monoclinic ordered K0.5Na0.5H2N (#6), under an applied pressure of 3 GPa by HSE06@PBE → computed bandgap 3.80 eV
tetragonal ordered Ba0.5Sr0.5TiO3 (#123), uniaxially strained by +0.75% along [001] by GGA-PBEsol → computed bandgap 1.72 eV [observed: Ba0.5Sr0.5TiO3 (alloy, Pm-3m): optical gap 3.96 eV (film)]
Sn2SSe3 (P-3m1), -1.5% biaxial strain in the (0001) plane by PBE0@PBE → computed bandgap 1.67 eV
orthorhombic Nb2HfPb3O9 (#65), +1.2% isotropic strain within the (001) plane by r²SCAN → computed bandgap 0.00 eV
ceria (CeO2) (Fm-3m), -1% uniaxial strain along [110] by GGA-PBE → computed bandgap 1.85 eV [observed: unstrained CeO2 (Fm-3m): band gap 3.15 eV]
hexagonal MoC (#194), lattice fixed to that of MoN by GGA-PBE → computed bandgap 0.00 eV [observed: unstrained MoC (NaCl type, Fm-3m): band gap 0 eV (a metal, no gap)]
GeSi3O8 (Cmmm), +3% biaxial strain in the (001) plane, other dimensions held by GLLB-SC → computed bandgap 5.76 eV
tetragonal NbYBa2O6 (#123), P4/mmm ordered phase, 33% dissimilar pairs by HSE06@PBE → computed bandgap 2.37 eV [observed: NbYBa2O6 (Fm-3m): band gap 3.8 eV (powder, diffuse reflectance)]
trigonal ordered Cd0.5Zn0.5S0.5Se0.5 (#156), uniaxially strained by +3.6% along [0001] by GW (G₀W₀@LDA) → computed bandgap 0.95 eV [observed: Cd0.5Zn0.5S0.5Se0.5 (wurtzite, P63mc): band gap 2.45 eV (film, 300 K, optical transmission)]
PbSiF6 (R-3), -1% biaxial strain in the (10-10) plane by LDA → computed bandgap 5.52 eV
tetragonal NbTaVC3 (#107) by LDA → computed bandgap 0.00 eV
cubic V (#229) by WC+SOC → computed bandgap 0.00 eV [observed: band gap 0 eV (a metal, no gap)]